DFT results

Compound, Symmetry, System, Theory, Remark, Result, measured
orthorhombic Hg2CdSeTe2, "Imm2, #44", external pressure of 3 GPa, HSE06, -, calculated smallest valence-to-conduction band gap at the same k-point 0.422 eV, -
In4AlN5, R3m, "-4.5% uniaxial strain along [1-100], other dimensions held", r2SCAN, -, calculated smallest valence-to-conduction band gap at the same k-point 0.246 eV, -
monoclinic AlBN2, "Cm, #8", -, HSE12, -, calculated smallest valence-to-conduction band gap at the same k-point 5.196 eV, -
cubic BaZrO3, Pm-3m, -1% uniaxial strain along [001], optB88-vdW, -, calculated smallest valence-to-conduction band gap at the same k-point 3.418 eV, "unstrained BaZrO3 (cubic perovskite, Pm-3m): smallest direct gap 4.89 eV (UV-visible transmittance)"
monoclinic Cs2Ga2As2O, "C2/m, #12", [100]–[010] shear strain: +4.5%, PBE0, -, calculated smallest valence-to-conduction band gap at the same k-point 2.428 eV; elastic strain energy 4.017 meV/atom; τ_shear 1.062 GPa, -
MgZn2S3, Pmn21, -, HSE06, -, calculated smallest valence-to-conduction band gap at the same k-point 3.622 eV, -
chalcopyrite AgFeSe2, I-42d, -, HSEsol, -, calculated smallest valence-to-conduction band gap at the same k-point 1.721 eV; largest on-site spin moment 3.743 Bohr magnetons, -
MgTiO3, Cmcm, on the lattice of MgGeO3, DD-r2SCANH+SOC, -, calculated smallest valence-to-conduction band gap at the same k-point 4.133 eV, unstrained MgTiO3 (R-3): band gap 3.7 eV (298 K)
tetragonal Ti2ZrNi4Sb4, "I-42m, #121", -, DD-r2SCANH+SOC, -, calculated smallest valence-to-conduction band gap at the same k-point 1.359 eV, -
Al5As4Sb, I-4m2, -1% uniaxial strain along [001], DD-RSH-CAM, -, calculated smallest valence-to-conduction band gap at the same k-point 1.903 eV, -
orthorhombic Ca2SnSe2S, "Imm2, #44", +1.5% isotropic strain within the (001) plane, TPSSh, -, calculated smallest valence-to-conduction band gap at the same k-point 1.903 eV, -
tetragonal BaS2, "I4/mcm, #140", +1% isotropic strain within the (001) plane, HSE06, -, calculated smallest valence-to-conduction band gap at the same k-point 2.717 eV, -
rhombohedral ordered Cd0.4Hg0.4Zn0.2S, "R3m, #160", -, rMS-RPBEl, -, calculated smallest valence-to-conduction band gap at the same k-point 0.504 eV, -
MgMoN2, P63/mmc, -, QSGW, -, calculated smallest valence-to-conduction band gap at the same k-point 2.397 eV, -
zinc-blende ZnTe, -, [001]–[110] shear strain: +4.5%, HSE06, -, calculated smallest valence-to-conduction band gap at the same k-point 2.062 eV, unstrained ZnTe (F-43m): band gap 2.26 eV
KF2, R-3m, -, DD-r2SCANH, -, calculated smallest valence-to-conduction band gap at the same k-point 4.787 eV, -
trigonal Rb2AgRhH6, "P-3m1, #164", -3% isotropic strain within the (0001) plane, HSE06, -, calculated smallest valence-to-conduction band gap at the same k-point 3.416 eV, -
tetragonal AgLiIn2Se4, "I-4, #82", -, DD-r2SCANH, -, calculated smallest valence-to-conduction band gap at the same k-point 2.140 eV, -
tetragonal BAl4As5, "I-4, #82", -, TASK, -, calculated smallest valence-to-conduction band gap at the same k-point 2.709 eV, -
tetragonal ordered AlP0.2Sb0.8, "I-4, #82", -2.4% isotropic strain within the (001) plane, HSE06, -, calculated smallest valence-to-conduction band gap at the same k-point 1.905 eV, -
CsRb2Au3Br6, C2/m, -, B1WC, -, calculated smallest valence-to-conduction band gap at the same k-point 4.578 eV, -
MgGeSb2, I-42d, at 1.5 GPa, GLLB-SC, -, calculated smallest valence-to-conduction band gap at the same k-point 1.117 eV, -
orthorhombic SO2, "Ama2, #40", -, PBEsol, -, calculated smallest valence-to-conduction band gap at the same k-point 4.623 eV, -
trigonal ordered Cs0.5Rb0.5CdP, "P-3m1, #164", with the lattice vectors of CsKCd2P2, HSE06, -, calculated smallest valence-to-conduction band gap at the same k-point 0.997 eV, -
3R-CuGaO2, -, -0.5% isotropic strain within the (10-10) plane, GW (G₀W₀@PBEsol), -, calculated smallest valence-to-conduction band gap at the same k-point 3.159 eV, "CuGaO2 (Pna21): optical gap 1.47 eV (at an unstated temperature, by diffuse reflectance, on a powder)"
monoclinic Y2ScAu3O6, "C2/m, #12", -, HSE06, -, calculated smallest valence-to-conduction band gap at the same k-point 3.382 eV, -
tetragonal AgIn2AsSe2, "I-4m2, #119", with the lattice vectors of AgIn2PSe2, r2SCAN, doubtful: the gap is so narrow that the bands may be crossed or inverted, calculated smallest valence-to-conduction band gap at the same k-point 0.140 eV, -
hexagonal ordered W0.25Mo0.75Se2, "P-6m2, #187", "+1.5% [11-20] uniaxial strain, lateral dimensions fixed", r2SCANh, -, calculated smallest valence-to-conduction band gap at the same k-point 1.660 eV, -
orthorhombic BN, "Fmm2, #42", -, rVV10, -, calculated smallest valence-to-conduction band gap at the same k-point 4.509 eV, "BN (hexagonal (h-BN), P63/mmc): smallest direct gap 6.4 eV (film, 300 K, photocurrent spectroscopy)"
trigonal CsLiZnO2, "P3m1, #156", -, r2SCAN, -, calculated smallest valence-to-conduction band gap at the same k-point 2.481 eV, -
tetragonal LiLa2CuO2S2, "P-4m2, #115", -, GW (G₀W₀@HSE06), -, calculated smallest valence-to-conduction band gap at the same k-point 3.526 eV, -
MgIn2SnN4, I-42m, on the lattice of MgGa2SnN4, PBEsol, -, calculated smallest valence-to-conduction band gap at the same k-point 0.740 eV, -